Crystal, Space group, System, Method, Result, measured
wolframite-type gallium niobate, -, -, HSE06, calculated minimum direct band gap 4.804 eV, -
B₇N₃P₃As, No. 44, -, PBEsol, calculated minimum direct band gap 0.147 eV, -
Xe, Im-3m, -, MN15, calculated minimum direct band gap 7.835 eV, "Xe (solid, Fm-3m): band gap 9.3 eV (55 K)"
AgNbO3, C2/m, -, r2SCAN, calculated minimum direct band gap 2.067 eV, "AgNbO3 (Pbcm): band gap 2.8 eV (polycrystal, UV-vis absorption)"
LiBa2CuAs2, P-6m2, on the lattice of LiBa2CuP2, HSE06, calculated minimum direct band gap 1.079 eV, -
C2H8MgN2O4S2, P21/c, at 2 GPa, r2SCAN+rVV10, calculated minimum direct band gap 4.600 eV, -
NaLiH2S2, Pm, -, PBE0, calculated minimum direct band gap 5.294 eV, -
MoF6, Pnma, -0.75% uniaxial strain along [001], evGW0@r2SCAN, calculated minimum direct band gap 8.186 eV, -
KMgBiBr₆, No. 149, 3 GPa, HSE06, calculated minimum direct band gap 4.266 eV; direction-averaged hole mass mh (harmonic mean) 2.251 m_e, -
copper indium telluride, No. 122, "uniaxially strained by -2.25% along [001], zero transverse strain", r2SCAN0, calculated minimum direct band gap 1.911 eV, "unstrained CuInTe2 (chalcopyrite, I-42d): band gap 0.95 eV (298 K)"
CaMgPH, No. 166, "biaxial ε∥ = +1%, (0001) plane", TPSS, calculated minimum direct band gap 2.354 eV, -
lithium orthoniobate, No. 121, -, HSE06, calculated minimum direct band gap 7.093 eV; direction-averaged hole mass mh (harmonic mean) 1.987 m_e, -